Computed values

| Crystal | Symmetry | System | experiment | Theory | Remark | Result |
|---|---|---|---|---|---|---|
| zavaritskite (BiOF) | P4/nmm | - | - | DFT (r2SCAN) | - | E_f -2.0 eV atom⁻¹ |
| h-BN | P63/mmc | biaxial ε∥ = -1.2%, (0001) plane | BN (hexagonal (h-BN), P63/mmc): smallest direct gap 6.45 eV (film, doped, 300 K, photocurrent excitation spectroscopy) | GW (G₀W₀@PBEsol) | - | computed minimum direct band gap 5.249 eV |
| orthorhombic GeF2 | Pnma | uniaxially strained by +1.5% along [010] | unstrained GeF2 (P212121): volume 16.73 Å³/atom (diffraction) | rev-vdW-DF2 | - | V/N 16 Å3/atom |
| tetragonal ZrLiKN2 | P-4m2 | - | - | DFT (PBE) | - | hole effective mass (harmonic mean over directions) 1.136 m0 |
| monoclinic VInTe4 | P2/m | - | - | DFT (LDA) | - | magnetization M 0.0 μ_B/atom |
| rhombohedral Ta2VTi2C5 | R-3m | - | - | PET-OMAD-S (machine-learned potential) | - | V/N 10 Å3/atom |
| HfWSi2 | P4/mmm | - | - | DFT (PBE) | - | V/N 16 Å3/atom |
| Ag | - | - | volume 17.05 Å³/atom (293 K, diffraction) | DFT (PBE) | - | V/N 18 Å3/atom |
| tetragonal CrAg2GeO5 | P4/nmm | - | - | DFT (r2SCAN) | - | max. atomic spin moment ms 2.450 μB |
| Nb2Cr2CN | P4mm | - | - | DFT (r2SCAN) | - | lattice parameter a 3.046 angstrom; c lattice constant 7.299 angstrom; crystallographic density Dx 7.743 g/cm³; average nearest-neighbor distance 2.070 angstrom; minimum first-shell coordination distance d_min of N 2.008 angstrom; longest N–X distance (X = first-shell neighbor) 2.300 angstrom |
| rhombohedral ordered AlP0.25As0.75 | R3m | - | - | DFT (PBEsol) | without LO-TO splitting | highest-frequency Γ mode without LO–TO splitting 431 cm^-1 |
| NaLiBa6N2 | P-6m2 | - | - | MACE-MPA-0 (machine-learned potential) | - | Voigt–Reuss–Hill shear modulus 5.92 GPa; Young's modulus (Voigt–Reuss–Hill average) 14.82 GPa; elastic constant C11 17.33 GPa; elastic constant C12 5.98 GPa; elastic constant C13 1.21 GPa; elastic constant C33 41.29 GPa |
| orthorhombic ordered Hf0.5Ti0.5O2 | Pmmn | - | Hf0.5Ti0.5O2 (orthorhombic, Pbcn): optical gap 3.42 eV (nanostructure, nanocrystalline sputtered film, allowed indirect transition, optical transmission) | hybrid DFT (HSE06) | - | computed band gap 3.8 eV |
| trigonal PbGe11 | P3m1 | - | - | DFT (PBE) | - | E_f 0.1 eV atom⁻¹ |
| tetragonal SnCs2ClI5 | I4mm | P = 1 GPa | - | DFT (PBE) | without LO-TO splitting | highest-frequency Γ mode without LO–TO splitting 249 cm^-1 |
| cubic CuCl | Fm-3m | - | - | PBE+D3(BJ)+U | - | total energy per atom referenced to the wurtzite (B4) structure 76.23 meV/atom |
| orthorhombic PdPt5Ge2Si | Amm2 | P = 3 GPa | - | DFT (r2SCAN) | - | longest Si–X distance (X = first-shell neighbor) 2.538 angstrom; volume strain εV -1.414 % |
| trigonal Na4PNCl2 | P3m1 | - | - | DFT (r2SCAN) | - | computed band gap 0.0 eV |
| rhombohedral In4BP3As2 | R3m | - | - | PET-OMat-S (machine-learned potential) | - | min. optical phonon freq. at Γ (imag. as negative) 33.63 cm^-1 |
| TiIrO4 | Cmmm | - | - | DFT (PBEsol) | - | V/N 11 Å3/atom |
| hexagonal MnCoGe | P63/mmc | +2.4% biaxial strain in the (0001) plane | - | SevenNet-l3i5 (machine-learned potential) | - | V/N 13 Å3/atom |
| RbV3P5O19 | P1 | - | - | PBE+U | - | magnetization M 0.0 μ_B/atom |
| cubic ordered ZnSe0.25S0.75 | P-43m | - | - | DFT (LDA) | - | ν_VRH 0.311; longitudinal acoustic velocity (polycrystalline average) 5.287 km/s; transverse sound velocity vt of the polycrystalline aggregate 2.768 km/s; θD from the mean sound velocity 342.8 K |
| SnNbS2Se2 | P3m1 | - | - | optB88-vdW | - | bulk modulus B 37 GPa |